Within HSE06+D3(BJ), In2BiSbS2 (Cm) (-3% uniaxial strain along [010]) is found to have a volume of 27.3 Å³/atom.

Cu2CdSiSeTe3 (Cm) was studied in DFT-HSE06, where its average electron effective mass equals 0.12 m_0.

ZrTiNi2Ge4 (P4mm) (at 5 GPa) was studied in PBEsol+DMFT, where its largest persistent d-electron local moment in the paramagnet equals 0.148 μ_B, its instantaneous d-shell moment (maximum over sites) equals 1.624 μ_B and its quasiparticle mass enhancement factor m*/mb equals 1.224.

Al3N2As (P63mc) was studied in DFT-PBEsol, where its formation energy from the elements equals -0.76 eV/atom.

Within DFT-r2SCAN, Ca2Y2AgAuTe6 (Amm2, no. 38) is found to have a directionally averaged hole effective mass (harmonic mean) of 0.401 m_0, a frequency of the highest optical mode at Γ in the computed cell of 178.9 cm^-1 and a mixing energy relative to CaYAgTe3 and CaYAuTe3 in the Cmcm structure of -0.399 meV/atom.

Within HSE06+BSE, Sr4S3Se (Pm-3m, no. 221) is found to have a refractive index n at 589 nm with electron-hole interaction of 2.382.

Au2ZnGeS3Te (Cm, no. 8) was studied in optPBE-vdW, where its volume equals 24.6 Å³/atom.

Within PET-MAD-S 1.6 (machine-learned potential), Zr3AgZn2 (P4/mmm) is found to have a formation energy from the elements of -0.21 eV/atom.

Within SevenNet-0 (machine-learned potential), Zn3Ga3Si2TaO14 (P321, no. 150) is found to have a volume of 11.6 Å³/atom.

Within DFT-r2SCAN, tetragonal WO3 (P4/ncc) is found to have a formation energy from the elements of -2.31 eV/atom. As measured, WO3 (P21/c) has a formation enthalpy of -201.45 kcal/mol (298 K, yellow form).

Within r2SCAN+D3(BJ), Ba2ZrPdO6 (Fm-3m, no. 225) (remark: doubtful) is found to have a directionally averaged hole effective mass (harmonic mean) of 2.563 m_0.

K2GeBr4 (C2/m, no. 12) (ε_biax = -0.5% in the (001) plane) was studied in r2SCAN+D3(BJ), where its ε∞ (isotropic average) equals 3.747 and its isotropically averaged refractive index n(λ → ∞) equals 1.936.

Within DFT-PBEsol, Mg2BN2Cl (C2/c, no. 15) is found to have a min. optical phonon freq. at Γ (imag. as negative) of 55.48 cm^-1, an ε∞ (isotropic average) of 3.421 and an isotropically averaged refractive index n(λ → ∞) of 1.850.

InGaPSb (P3m1, no. 156) (ε_biax = -2% in the (0001) plane) was studied in PET-OMat-S (machine-learned potential), where its E(ε) − E(0) equals 4.917 meV/atom and its average in-plane normal stress (+ tensile, − compressive) equals -1.387 GPa.

Within DFT-HSE06, InZnAs2 (P2/m) (on the lattice of InAuAs2) is found to have a calculated band gap of 0.00 eV.

Within B3PW91, strontium carbonate (P2_1/m, no. 11) is found to have a calculated band gap of 6.81 eV.

Within DFT-r2SCAN, lutetium orthotantalate (I4_1/a, no. 88) (in the LuVO4 lattice) is found to have a min. optical phonon freq. at Γ (imag. as negative) of 63.95 cm^-1, an ε∞ (isotropic average) of 4.447, an isotropically averaged refractive index n(λ → ∞) of 2.109 and a birefringence Δn (ne − no) of -0.022. Experiment gives unstrained LuTaO4 (M'-type fergusonite, P2/a, P2/c) an electronic permittivity of 4.18 (ceramic, 300 K, infrared reflectivity fit).

Sc3AlN4 (Amm2, no. 38) was studied in DFT-HSE06, where its mean separation ⟨d⟩ between scandium and its 4 closest neighbors equals 2.083 Å.

Fr2Ag2TiTe4 (C222, no. 21) was studied in PET-MAD-S 1.6+D3(BJ) (machine-learned potential), where its Hill shear modulus equals 12.10 GPa, its isotropic Young's modulus in the Voigt–Reuss–Hill (VRH) scheme equals 30.74 GPa, its frequency of the highest optical mode at Γ in the computed cell equals 265.3 cm^-1, its Poisson's ratio (Hill) equals 0.270, its longitudinal acoustic velocity (polycrystalline average) equals 2.486 km s⁻¹ and its polycrystalline transverse sound velocity equals 1.395 km s⁻¹.

Li2BeSnS4 (I-4, no. 82) was studied in DFT-PBEsol, where its min. optical phonon freq. at Γ (imag. as negative) equals 116.4 cm^-1, its ε∞ (isotropic average) equals 5.297, its isotropically averaged refractive index n(λ → ∞) equals 2.302 and its birefringence Δn (ne − no) equals 0.095.

BaLuO6I (P312, no. 149) was studied in r2SCAN+D4, where its volume equals 16.4 Å³/atom.

Cs3RbPd2Te4 (C2) was studied in PET-OMat-S (machine-learned potential), where its polycrystalline transverse sound velocity equals 1.225 km s⁻¹ and its ΘD (elastic) equals 120.8 K.

YScO2 (R-3m, no. 166) (at 12 gigapascals) was studied in SevenNet-0 (machine-learned potential), where its min. optical phonon freq. at Γ (imag. as negative) equals 66.41 cm^-1.

Within rVV10, Co8SnGe (C2/m, no. 12) is found to have a mean density of states in a window of roughly ±0.2 eV centred on EF of 1.012 states/eV per atom, a spin polarization around the Fermi energy of -37.78 % and a largest on-site spin moment of 1.370 μ_B.